formula; symmetry; system; method; remark; result; measured
Hf2S (dihafnium sulfide); No. 194; (10-11) surface plane, 11.2 Å thick layer; r2SCAN; -; γ_surf 2.02 J/m²; -
Hg3SSeTe; No. 44; neutral missing Hg atom (v_Hg) (next to 2 S and 2 Se), 30-atom supercell; BLYP; -; calculated gap between the highest occupied and lowest unoccupied levels 0.000 eV; -
Mg5Zr4; No. 139; (100) surface plane, 9.8 Å thick layer; PBEsol; doubtful; DOS within ~0.2 eV of E_F 0.753 states/eV per atom; -
Zn6Se5Te; No. 157; (10-10) surface plane, 12.1 Å thick layer; HSE06; -; calculated band gap 2.80 eV; -
TiTe (titanium(II) telluride); No. 62; (001) surface plane, 10.0 Å thick layer; r2SCAN; -; γ_surf 0.83 J/m²; -
CsIO3; Pmn21; (110) surface, 15.0 Å film; N12; -; ionization potential (IP) 5.66 eV; -
La2Ni3Si2; No. 12; (001) surface plane, 11.9 Å thick layer; HSE06; -; DOS within ~0.2 eV of E_F 0.477 states/eV per atom; -
WCoPt2; No. 139; (100) surface plane, 3.8 Å thick layer; BEEF-vdW; -; magnetization M 0.46 μB/atom; -
HInO2; No. 198; neutral missing H atom (v_H), 64-atom supercell; TM; -; "total spin moment per cell 1 μ_B; largest local spin magnetic moment μ_spin 0.462 μ_B"; -
Ti2Ir2NiCuGa2; No. 115; neutral Ir-on-Cu antisite defect (Ir_Cu), 32-atom supercell; GAM; -; DOS within ~0.4 eV of E_F 0.646 states/eV per atom; -
LaYAuZn; P4mm; neutral Au-on-Y antisite, 32-atom cell; PBEsol; -; DOS within ~0.4 eV of E_F 0.854 states/eV per atom; -
NiAu5Cu6; No. 65; -; PBEsol; -; compression modulus 176 GPa; -
CsH2N; No. 11; (110) surface plane, 9.6 Å thick layer; HSE12s; -; ionization potential (IP) 3.69 eV; -
Ca5Mg; No. 123; (110) surface plane, 11.1 Å thick layer; PBEsol; -; calculated band gap 0.00 eV; -
Sr2GeO4 (strontium orthogermanate); No. 14; substitutional In impurity at the Ge site (In_Ge), 1 of 4 replaced; HSE06; -; "lattice constant a 5.905 angstrom; lattice parameter b 7.343 angstrom; c-axis length 11.25 angstrom; average distance from the dopant site to its 4 nearest neighbors 2.036 angstrom; lattice volume change on a per-atom basis 3.958 %"; -
BaHgSe2; No. 26; -; HSE06; -; "lattice constant a 4.401 angstrom; lattice parameter b 15.06 angstrom; c-axis length 7.690 angstrom"; a = 4.358, b = 14.881, c = 7.59 Å (153 K, diffraction, on the paper's own axes)